Computed values

formula & space group & system & functional & remark & result & experimental value \\
\hline
(010)-oriented monoclinic HNaO surface & P2₁/m, No. 11 & 5.1 Å film & SevenNet-0 (machine-learned potential) & doubtful & surface energy 0.46 J/m2 & - \\
GeSi3O8 & Cmmm & (100) surface, 9.1 Å film & GGA-PBE & - & VBM depth below vacuum 7.74 eV & - \\
(112̄0)-oriented WZ AsGa surface & - & 8.0 Å film & MACE-MPA-0 (machine-learned potential) & - & surface energy 0.51 J/m2 & AsGa (zinc-blende, F-43m): surface energy = 0.86 J/m² ((110) face) \\
(110)-oriented B1 NY surface & - & 10.4 Å film & PET-OMat-S+D3(BJ) (machine-learned potential) & - & surface energy 2.51 J/m2 & - \\
(100)-oriented Hf₃N₆TiZr₂ surface & C2/m, No. 12 & 9.5 Å film & GGA-PBE & - & work function Φ 2.98 eV & - \\
(100)-oriented K2NiF4-type CdCl₄Cs₂ surface & - & 5.4 Å film & GGA-PBE & - & VBM depth below vacuum 6.11 eV & - \\
Ga3PAsSb & P3m1 & (11-20) surface, 6.1 Å film & BLYP & - & VBM depth below vacuum 4.57 eV & - \\
ordered Ge₀.₅SiSn₀.₅C & P3m1, No. 156 & - & r2SCAN meta-GGA & - & a 3.502 Å; cell parameter along the c axis 17.61 Å & - \\
ordered GeS₀.₂₅Se₀.₂₅Te₀.₅ & Pmm2, No. 25 & - & SevenNet-l3i5 (machine-learned potential) & - & highest zone-center phonon frequency of the computed cell 250.0 cm⁻¹ & - \\
rosiaite-type O₆PbSb₂ & - & neutral lead interstitial, 27-atom cell, from the pure elements & GGA-PBEsol & doubtful: it includes the strain energy of another functional's geometry & formation enthalpy 2.46 eV & - \\
In₃O₁₂Y₅ & P1, No. 1 & - & GGA-PBEsol & doubtful & hole conductivity effective mass (directional harmonic mean) 3.438 m_e & - \\
LaNaNi₄Si₂ & P6̄m2, No. 187 & neutral vacant nickel site (site 2 of 2), 32-atom cell, from the pure elements & r2SCAN meta-GGA & - & formation enthalpy 0.64 eV & - \\
chalcopyrite CuSe₂Tl & - & - & GGA-PBEsol & - & mean atomic volume 25.1 Å^3/atom & volume = 24.81 Å³/atom (diffraction) \\
Al₅InP₆ & P31m, No. 157 & - & PET-OMAD-S (machine-learned potential) & - & mean atomic volume 21.2 Å^3/atom & - \\
Ga₃In₃SeTe₅ & Pm, No. 6 & - & GGA-PBE & - & Te–neighbour distance averaged over the 6 closest atoms 3.045 Å; Se–neighbour distance averaged over the 6 closest atoms 2.967 Å & - \\
HfSeTe & P3m1, No. 156 & two-dimensional (2D) nanosheet, 2 layers & DFT-LDA & - & D(E) averaged from about 0.2 eV below to about 0.2 eV above EF 0.240 states/eV per atom & - \\
N₂SrZn₂ & P2/m, No. 10 & - & GGA-PBEsol & - & mean atomic volume 14.5 Å^3/atom & - \\
BaO₂Zn & P3₁21, No. 152 & - & MACE-MPA-0 (machine-learned potential) & - & mean atomic volume 17.6 Å^3/atom & volume = 17.00 Å³/atom (diffraction) \\
(110)-oriented NiSi₂ surface & Fm3̄m, No. 225 & 3.8 Å film & GGA-PBEsol & - & work function Φ 4.57 eV & NiSi2 (Fm-3m): work function = 5.03 eV \\
(101̄0)-oriented ordered Ga₀.₅Al₀.₅ surface & R3̄m, No. 166 & 5.0 Å film & PET-MAD-S 1.6 (machine-learned potential) & - & surface energy 0.63 J/m2 & - \\
ordered MgSi₀.₅Ge₀.₅O₃ & R3, No. 146 & - & GGA-PBE & - & B0 177 GPa & - \\
wurtzite CdTe & P63mc & (11-20) surface, 4.6 Å film & GGA-PBEsol & - & VBM depth below vacuum 5.56 eV & CdTe (phase not stated): ionisation energy = 5.78 eV (photothreshold) \\
1T-HfS₂ & P3̄m1, No. 164 & two-dimensional (2D) nanosheet, 2 layers & PBE0@PBE & - & calculated Eg^dir 3.744 eV & - \\
Cd₃MgO₆Zn₂ & P3m1, No. 156 & - & MACE-MPA-0 (machine-learned potential) & doubtful: the cell and its end members may not have kept one structure & energy relative to the composition-weighted average of Mg₂ZnO₃ and Cd₂ZnO₃ in their P3̄m1 forms 16.00 meV atom⁻¹ & - \\